Q: What does SevenNet-l3i5 (machine-learned potential) give for SnBaO3 in Cmcm?
A: The mean atomic volume is 15 Å3/atom.
In the lab, SnBaO3 (Pm-3m) shows a volume of 13.87 Å³/atom (diffraction).

Task: estimate the hybrid DFT (HSE06) result for InGa3AsSb3 in R3m.
Answer: mean atomic volume 29 Å3/atom

Task: estimate the DFT (r2SCAN) result for Mo2W2Si7Ge in I4mm (at p = 1.5 GPa).
Answer: mean atomic volume 14 Å3/atom

Q: What does DFT (LDA) give for Au2MoMg in P4/mmm?
A: The mean atomic volume is 16 Å3/atom.